According to HSE06+D3(BJ), Ga4SeS5 (Cm) has an energy of formation of -0.81 eV/atom.
According to HSE06+D3, hcp Ar (P63/mmc) (at 2 GPa) (remark: doubtful: two programs disagree under rVV10; without LO-TO splitting) has a top optical phonon of 116 cm-1.
At the MACE-MPA-0 (machine-learned potential) level, PtAu₄ (#87) shows a volume of 17.5 Å³/atom.
According to DFT-PBEsol, Cr₂Tl (#139) has an elastic Debye temperature of 335.0 K.
At the DFT-PBEsol level, CrVO4-type InPO4 (Cmcm) shows an elastic Debye temperature of 482.4 K.
According to GW (G0W0 from r2SCAN), SiC (silicon carbide) (#44) (-0.8% biaxial strain parallel to (100)) has a theoretical smallest direct gap of 2.518 eV. In the lab, unstrained SiC (cubic, F-43m) shows a smallest direct gap of 6.0 eV (300 K).
According to DFT-PBEsol, Cu₂BeSiS₃Se (#8) has a lowest optical phonon at the zone centre (negative if imaginary) of 98.74 cm⁻¹.
At the DFT (r2SCAN) level, PbSi₅ (#12) (remark: without LO-TO splitting) shows a top optical phonon of 499 cm-1.
According to r2SCAN+D3(BJ), ordered In₀.₂₅Al₀.₇₅P₀.₂₅Sb₀.₇₅ (#160) (-1% [112̄0] uniaxial strain) has a theoretical smallest direct gap of 0.637 eV.
At the revTPSS level, CaCdAl₄ (#216) shows a density of states within about 0.2 eV of the Fermi level of 0.490 states/eV per atom.
At the DFT (r2SCAN) level, AlSiP (#160) shows a volume of 20.5 Å³/atom.
According to DFT (r2SCAN), ordered Ta₂W₀.₅Mo₀.₅Ag (#38) has a phonon-limited resistivity at 300 K of 51.1 μΩ cm.
At the WC level, ordered Ba₀.₅Sr₀.₅Au₂ (#191) shows a density of states within about 0.2 eV of the Fermi level of 0.317 states/eV per atom.
According to DFT (r2SCAN), Y₄Ga₂N (#139) has a volume of 23.3 Å³/atom.
According to hybrid DFT (HSE06), MgSc₂O₄ (#227) has a theoretical band gap of 5.73 eV.
At the MACE-MPA-0 (machine-learned potential) level, Cu₇Ag (#225) shows a shear modulus (Hill average) of 44.97 GPa, a Young's modulus (Hill average) of 120.4 GPa, an elastic constant C11 of 154.1 GPa, an elastic constant C12 of 109.6 GPa, an elastic constant C44 of 71.86 GPa and a Poisson's ratio (Hill average) of 0.339.
According to hybrid DFT (HSE06), In3Al2P4N (R3m) has a theoretical band gap of 0.21 eV.
At the DFT-PBEsol level, CaAgZnSi₂ (#119) (+3% biaxial strain parallel to (001)) (remark: doubtful) shows an energy relative to the unstrained cell of 13.96 meV/atom.
According to PET-OMAD-S (machine-learned potential), Ti4Mo (C2/m) has a bulk modulus of 119 GPa.
According to DFT (r2SCAN), perovskite gadolinium scandate (+3% uniaxial deformation along [100], cell otherwise fixed) has a lowest optical phonon at the zone centre (negative if imaginary) of 79.49 cm⁻¹.
At the evGW0@r2SCAN level, FeC2N2S2 (P-1) shows a theoretical band gap of 1.39 eV. As measured, FeC2N2S2 (C2/m) has a band gap of 3.2 eV (powder, diffuse reflectance).
According to DFT-PBEsol, Ge4SSeTe2 (R3m) (-0.5% biaxial strain in the (0001) plane) has an energy relative to the unstrained cell of 0.401 meV/atom and a mean in-plane stress, positive in tension of -0.563 GPa.
According to DFT-PBEsol, Al₆PAs₂Sb₃ (#156) (-1.5% biaxial strain parallel to (0001)) has an energy relative to the unstrained cell of 5.082 meV/atom and a mean in-plane stress, positive in tension of -2.132 GPa.
According to hybrid DFT (HSE06), ordered ZnS₀.₂₅Te₀.₇₅ (#121) has an elastic constant C33 of 75.30 GPa, an elastic constant C44 of 35.27 GPa, a Poisson's ratio (Hill average) of 0.286, a longitudinal speed of sound in a polycrystal of 4.076 km/s, a transverse speed of sound in a polycrystal of 2.229 km/s and an elastic Debye temperature of 248.3 K.